Mo₂Al₂O₇ [P1̄, triclinic]
functional: r²SCAN
cell volume per atom: 10 Å³/atom

Cu2C3S3 [P-1]
functional: r²SCAN
cell volume per atom: 15 Å³/atom

RuSnSi2As5 [P-1]
functional: r2SCAN+rVV10
cell volume per atom: 22 Å³/atom

WIn₂N₄ [R3̄, rhombohedral]
functional: r²SCAN
cell volume per atom: 17 Å³/atom

Al2Te2S [R-3m]
functional: r2SCAN+rVV10
cell volume per atom: 25 Å³/atom

1T-SnSe₂
functional: r2SCAN+rVV10
cell volume per atom: 26 Å³/atom
experimental value: volume = 25.64 Å³/atom (diffraction)

InCu₅Se₄ [P3m1, trigonal]
functional: r2SCAN+rVV10
cell volume per atom: 20 Å³/atom

TiCu₂O₄ [Imma, orthorhombic]
functional: r2SCAN+U
cell volume per atom: 11 Å³/atom

ZnSnSb2 [I-42d]
functional: r2SCAN+rVV10
cell volume per atom: 31 Å³/atom

Co₄MgLa₂ [Cmmm, orthorhombic]
functional: r²SCAN
cell volume per atom: 20 Å³/atom

Mg5Ta3N8 [R-3m]
functional: r²SCAN
cell volume per atom: 10 Å³/atom

VHf₂Mg₂N₅ [C2/m, monoclinic]
functional: r²SCAN
cell volume per atom: 11 Å³/atom

Pr2Cd3Sb4 [C2/c]
functional: r2SCAN+rVV10
cell volume per atom: 27 Å³/atom

Pt₂TaB [Cmcm, orthorhombic], spin-restricted
functional: r²SCAN
cell volume per atom: 14 Å³/atom

Ni2Pd13 [P-1]
functional: r²SCAN
cell volume per atom: 15 Å³/atom

Zr3C [P3m1]
functional: r²SCAN
cell volume per atom: 19 Å³/atom

La3GaP4 [Pmn21]
functional: r2SCAN+rVV10
cell volume per atom: 26 Å³/atom

Bi₂B₉S₉ [P3̄m1, trigonal]
functional: r2SCAN+rVV10
cell volume per atom: 17 Å³/atom

CrRuTe3 [Pm]
functional: r2SCAN+rVV10
cell volume per atom: 23 Å³/atom

VCrCuSe₄ [Imma, orthorhombic]
functional: r2SCAN+rVV10
cell volume per atom: 20 Å³/atom

CoLaC [P4₂/mmc, tetragonal]
functional: GGA-PBEsol
cell volume per atom: 17 Å³/atom

Mg₃La₂Ge₃ [Pbam, orthorhombic]
functional: r²SCAN
cell volume per atom: 25 Å³/atom

IrNi₆ [R3̄, rhombohedral], spin-restricted
functional: r²SCAN
cell volume per atom: 11 Å³/atom

HgZn2In4Se9 [P1]
functional: r2SCAN+rVV10
cell volume per atom: 27 Å³/atom

VCuO₃ [R3c, rhombohedral]
functional: r2SCAN+U
cell volume per atom: 10 Å³/atom

MnAlZr2O5N [P31m]
functional: r2SCAN+U
cell volume per atom: 12 Å³/atom

AlFe₉Mo₂Lu₆ [P3̄m1, trigonal]
functional: r²SCAN
cell volume per atom: 17 Å³/atom

TaInF₃ [P1̄, triclinic]
functional: r²SCAN
cell volume per atom: 19 Å³/atom

B1 YAs
functional: r2SCAN+rVV10
cell volume per atom: 24 Å³/atom
experimental value: volume = 24.21 Å³/atom (diffraction)

MgSb₂SiTe₆ [P3̄, trigonal]
functional: r2SCAN+rVV10
cell volume per atom: 31 Å³/atom

LaCmAu₂ [C2/m, monoclinic]
functional: r²SCAN
cell volume per atom: 26 Å³/atom

Mo₂Au₂CoTe₅ [P2₁/m, monoclinic]
functional: r2SCAN+rVV10
cell volume per atom: 23 Å³/atom